{"formula": "tetragonal Mn2Mo3Pt2Ni3", "sg": "P4/mmm, No. 123", "case": "ε_biax = +1% in the (110) plane", "xc": "DFT (PBEsol)", "density of states N(E) averaged over approximately E_F ± 0.2 eV [states/eV per atom]": 0.872, "spin polarization ratio near the Fermi energy [%]": -5.50, "E(ε) − E(0) [meV/atom]": 2.352, "half-trace of the in-plane stress tensor (compression negative) [GPa]": 2.739}
{"formula": "monoclinic MnIrO4", "sg": "P2/m, No. 10", "case": "ε_biax = -2% in the (100) plane", "xc": "r²SCAN+rVV10", "remark": "doubtful", "density of states N(E) averaged over approximately E_F ± 0.2 eV [states/eV per atom]": 0.369, "spin polarization ratio near the Fermi energy [%]": 82.05, "largest local magnetic moment (spin contribution) [μ_B]": 2.754, "E(ε) − E(0) [meV/atom]": 9.956, "half-trace of the in-plane stress tensor (compression negative) [GPa]": -6.328}
{"formula": "rhombohedral Rh3In4", "sg": "R-3m, No. 166", "xc": "SCAN", "density of states N(E) averaged over approximately E_F ± 0.2 eV [states/eV per atom]": 0.480}
{"formula": "tetragonal SmAg2Ge2", "sg": "I4/mmm, No. 139", "case": "ε_biax = +1% in the (001) plane", "xc": "mTASK", "density of states N(E) averaged over approximately E_F ± 0.2 eV [states/eV per atom]": 1.248, "spin polarization ratio near the Fermi energy [%]": 80.20, "largest local magnetic moment (spin contribution) [μ_B]": 5.481}
{"formula": "cubic MnPd2In", "sg": "Fm-3m, No. 225", "case": "ε_biax = +3% in the (001) plane", "xc": "DFT (r2SCAN)", "density of states N(E) averaged over approximately E_F ± 0.2 eV [states/eV per atom]": 0.445, "average Fermi velocity [10⁵ m/s]": 7.672, "spin polarization ratio near the Fermi energy [%]": -21.07, "largest local magnetic moment (spin contribution) [μ_B]": 4.321, "orbital magnetic moment of the most magnetic element [μ_B]": 0.006, "E(ε) − E(0) [meV/atom]": 6.141, "expt.": "unstrained MnPd2In (Fm-3m): ordered moment 4.3 μB (for Mn, by neutron diffraction)"}
{"formula": "monoclinic PtTaF6", "sg": "C2/m, No. 12", "case": "ε_biax = -2.4% in the (100) plane", "xc": "TASK", "density of states N(E) averaged over approximately E_F ± 0.2 eV [states/eV per atom]": 0.500}
{"formula": "orthorhombic Hf2ZrCo", "sg": "Cmc21, No. 36", "case": "uniaxial strain ε = -2.4% along [100]", "xc": "HISS", "density of states N(E) averaged over approximately E_F ± 0.2 eV [states/eV per atom]": 0.705, "E(ε) − E(0) [meV/atom]": 8.571, "uniaxial stress σ (positive in tension) [GPa]": -5.930}
{"formula": "hexagonal Zn3Ge", "sg": "P63/mmc, No. 194", "case": "in the unit cell of Cu3Ge", "xc": "DFT (r2SCAN)", "density of states N(E) averaged over approximately E_F ± 0.2 eV [states/eV per atom]": 0.316}
{"formula": "Zr2Rh", "sg": "I4/mmm", "xc": "optB86b-vdW", "density of states N(E) averaged over approximately E_F ± 0.2 eV [states/eV per atom]": 0.804, "average Fermi velocity [10⁵ m/s]": 3.414}
{"formula": "D019 Fe3Ge", "sg": "P63/mmc, No. 194", "case": "ε_biax = -3.6% in the (0001) plane", "xc": "MS2", "density of states N(E) averaged over approximately E_F ± 0.2 eV [states/eV per atom]": 0.497, "spin polarization ratio near the Fermi energy [%]": -9.78, "largest local magnetic moment (spin contribution) [μ_B]": 2.184, "E(ε) − E(0) [meV/atom]": 46.42, "half-trace of the in-plane stress tensor (compression negative) [GPa]": -19.45, "expt.": "unstrained Fe3Ge (hexagonal kagome, Mn3Sn type, P63/mmc): ordered moment 2 μB (for Fe)"}
{"formula": "tetragonal CaIn2Sb", "sg": "P4/mmm, No. 123", "xc": "DFT (PBEsol)", "density of states N(E) averaged over approximately E_F ± 0.2 eV [states/eV per atom]": 0.440, "Voigt–Reuss–Hill shear modulus [GPa]": 14.07, "Hill Young's modulus E_H [GPa]": 38.04, "single-crystal elastic constant C11 [GPa]": 62.58, "single-crystal elastic constant C12 [GPa]": 43.38, "single-crystal elastic constant C13 [GPa]": 30.33}
{"formula": "cubic TiAg", "sg": "Pm-3m, No. 221", "xc": "DFT (PBEsol)", "density of states N(E) averaged over approximately E_F ± 0.2 eV [states/eV per atom]": 0.955, "average Fermi velocity [10⁵ m/s]": 2.867, "spin polarization ratio near the Fermi energy [%]": -2.09, "largest local magnetic moment (spin contribution) [μ_B]": 0.751}
{"formula": "A15 Ta3Au", "case": "ε_biax = -3% in the (111) plane", "xc": "OFR2", "density of states N(E) averaged over approximately E_F ± 0.2 eV [states/eV per atom]": 1.286}
{"formula": "orthorhombic Hf3PdO", "sg": "Cmcm, No. 63", "xc": "hybrid DFT (HSE06)", "density of states N(E) averaged over approximately E_F ± 0.2 eV [states/eV per atom]": 0.397}
{"formula": "hexagonal SnS", "sg": "P63/mmc, No. 194", "xc": "DFT (r2SCAN)", "density of states N(E) averaged over approximately E_F ± 0.2 eV [states/eV per atom]": 0.140, "energy per atom referenced to the Imm2 structure [meV/atom]": 113.2}
{"formula": "NiAu", "sg": "R-3m", "xc": "DFT-LDA", "density of states N(E) averaged over approximately E_F ± 0.2 eV [states/eV per atom]": 1.339, "average Fermi velocity [10⁵ m/s]": 2.805, "spin polarization ratio near the Fermi energy [%]": -59.86, "largest local magnetic moment (spin contribution) [μ_B]": 0.373}
{"formula": "tetragonal ZnZr4In5", "sg": "P4/mmm, No. 123", "case": "in the unit cell of MgZr4In5", "xc": "DFT (PBEsol)", "density of states N(E) averaged over approximately E_F ± 0.2 eV [states/eV per atom]": 0.601}
{"formula": "trigonal BaIrGeO6", "sg": "P312, No. 149", "case": "(0001) biaxial strain, ε_∥ = +2%, ε_⊥ = 0", "xc": "N12", "density of states N(E) averaged over approximately E_F ± 0.2 eV [states/eV per atom]": 0.439, "spin polarization ratio near the Fermi energy [%]": 44.46, "largest local magnetic moment (spin contribution) [μ_B]": 1.235, "E(ε) − E(0) [meV/atom]": 9.779, "half-trace of the in-plane stress tensor (compression negative) [GPa]": 5.771}
{"formula": "PtPd2NiGe4", "sg": "Pm", "case": "+4.5% uniaxial strain along [001]", "xc": "SOGGA", "density of states N(E) averaged over approximately E_F ± 0.2 eV [states/eV per atom]": 0.322, "E(ε) − E(0) [meV/atom]": 11.20, "uniaxial stress σ (positive in tension) [GPa]": 5.225}
{"formula": "monoclinic Ag2Nb2SeS5", "sg": "Cm, No. 8", "xc": "LAK", "density of states N(E) averaged over approximately E_F ± 0.2 eV [states/eV per atom]": 0.024}
{"formula": "Hf4Ru5In", "sg": "P4/mmm", "xc": "optB88-vdW", "density of states N(E) averaged over approximately E_F ± 0.2 eV [states/eV per atom]": 0.234}
{"formula": "rhombohedral Fe4NiGa2", "sg": "R-3m, No. 166", "xc": "optB88-vdW", "density of states N(E) averaged over approximately E_F ± 0.2 eV [states/eV per atom]": 0.455, "spin polarization ratio near the Fermi energy [%]": 10.68, "largest local magnetic moment (spin contribution) [μ_B]": 2.165}
{"formula": "MgSc2Ru", "sg": "P4/mmm", "xc": "DFT-LDA", "density of states N(E) averaged over approximately E_F ± 0.2 eV [states/eV per atom]": 0.561, "average Fermi velocity [10⁵ m/s]": 3.305, "Voigt–Reuss–Hill shear modulus [GPa]": 39.54, "Hill Young's modulus E_H [GPa]": 101.5, "single-crystal elastic constant C11 [GPa]": 193.9, "single-crystal elastic constant C12 [GPa]": 44.85}
{"formula": "tetragonal HfAu2", "sg": "I4/mmm, No. 139", "case": "at a pressure of 6 GPa", "xc": "DFT-LDA", "density of states N(E) averaged over approximately E_F ± 0.2 eV [states/eV per atom]": 0.478, "average Fermi velocity [10⁵ m/s]": 3.013}